Simulation summary

hcp Ir in P63/mmc
functional: CHGNet 0.3.0 (machine-learned potential)
mean atomic volume: 14.6 Å³/atom
experimental value: Ir (Fm-3m): volume = 14.15 Å³/atom (diffraction)

LiBiO2 in P4mm
functional: LDA
ΔEf: -1.66 eV per atom

BiSb3S2Te4 in R3m, +2.4% biaxial strain in the (001) plane, other dimensions held
functional: HSE06
remark: doubtful: the gap is so narrow that the bands may be crossed or inverted
theoretical Eg (direct): 0.121 eV

ZnPtSe2 in P-3m1
functional: PBE
ΔEf: -0.18 eV per atom

NiCuAl2 in P4/mmm
functional: MACE-MPA-0 (machine-learned potential)
remark: without LO-TO splitting
maximum zone-center phonon frequency (no LO-TO splitting): 328 cm^-1

TaOCl3 in P42/mnm, at 1.5 GPa
functional: r2SCAN+D3(BJ)
mean atomic volume: 21.2 Å³/atom

Hf3Si5C4Ge4 in Pm
functional: PBEsol
mean atomic volume: 14.7 Å³/atom

YB6 in Pm-3m
functional: PBE
mean atomic volume: 9.8 Å³/atom

Ga5PSb4 in P4/mmm, at 4.5 GPa
functional: LDA
remark: doubtful
mean density of states in a window of roughly ±0.2 eV centred on EF: 0.422 states/eV per atom

Cs6Cl5Br in Cmmm
functional: revPBE
remark: doubtful: it includes the strain energy of another functional's geometry
ΔEf: -1.80 eV per atom

NaF in P63/mmc
functional: PET-MAD-S 1.6 (machine-learned potential)
ΔEf: -2.90 eV per atom
experimental value: NaF (Fm-3m): formation enthalpy = -571 kJ/mol (298 K)

SnSiGeO6 in P1, -3% biaxial strain in the (001) plane
functional: r2SCAN
conduction-band effective mass: 0.46 m_e

CuCrTe2 in P-3m1
functional: HSE03
largest local magnetic moment (spin contribution): 3.525 μB

CdI2-type HfSe2
functional: GW (G0W0@PBE)
theoretical VBM–CBM gap: 0.93 eV
experimental value: band gap = 1.13 eV (1T octahedral layered)

PdCo2 in C2/m
functional: PBE
theoretical density: 9.890 g/cm3
mean nearest-neighbour distance: 2.534 Å
cell parameter a: 11.22 Å
unit-cell edge length b: 2.627 Å
unit cell dimension c: 5.240 Å
β (conventional cell): 102.8 deg

Mn2PtNi in Pmmm, +1.5% biaxial strain in the (001) plane
functional: LDA
remark: doubtful; without LO-TO splitting
maximum zone-center phonon frequency (no LO-TO splitting): 297 cm^-1

AlB3N4 in Pmm2, at 3 GPa
functional: GFN1-xTB (tight binding)
conduction-band effective mass: 2.06 m_e

Co in Fm-3m
functional: PBEsol
K0: 240 GPa
experimental value: bulk modulus = 187 GPa (fcc)

CsK2MnF5 in P4/mbm
functional: PBE+U
cell parameter a: 7.444 Å
unit cell dimension c: 6.529 Å

Sb2S3 in R-3m
functional: LDA
remark: without LO-TO splitting
maximum zone-center phonon frequency (no LO-TO splitting): 289 cm^-1

Sn3S2Se in P-3m1
functional: PBE
remark: without LO-TO splitting
maximum zone-center phonon frequency (no LO-TO splitting): 217 cm^-1

S in P3221
functional: HSE06
theoretical VBM–CBM gap: 2.81 eV
experimental value: S (native sulfur, Fddd): band gap = 2.6 eV (approximate)

WTiIr2Co4 in Amm2
functional: PBEsol
ΔEf: -0.34 eV per atom

CsCl in Pm-3m, -4.5% biaxial strain in the (110) plane
functional: LDA
frequency of the lowest Γ-point optical mode (negative values denote imaginary frequencies): 100.4 cm^-1
average ε∞: 3.294
experimental value: unstrained CsCl (Pm-3m): electronic permittivity = 2.67

SnGeSe2 in R-3m, -2.4% biaxial strain in the (0001) plane
functional: PBE
mean atomic volume: 24.5 Å³/atom

CaZn2 in Imma, at 1 GPa
functional: PET-MAD-S 1.6 (machine-learned potential)
mean atomic volume: 20.1 Å³/atom

MgZrO3 in P4mm
functional: PBE+D3(BJ)
remark: doubtful
orientationally averaged effective hole mass (harmonic average): 1.661 m_e

LaRhGe3 in I4mm, -1.2% biaxial strain in the (110) plane
functional: r2SCAN
out-of-plane strain ε⊥ for the (110) orientation: 1.061 %

Pb5S3Te2 in I4/mmm, +1.5% biaxial strain in the (110) plane
functional: LAK
theoretical VBM–CBM gap: 0.63 eV

Nb3Cr2N5 in C2/m, +1.2% biaxial strain in the (100) plane
functional: PBE
magnetic moment per atom: 0.51 μ_B/atom

SnSi7 in Amm2, +1% biaxial strain in the (001) plane
functional: GFN1-xTB (tight binding)
remark: without LO-TO splitting
maximum zone-center phonon frequency (no LO-TO splitting): 452 cm^-1

rock-salt LiF
functional: PBE
theoretical Eg (direct): 9.882 eV
experimental value: band gap = 13.7 eV (single crystal, direct)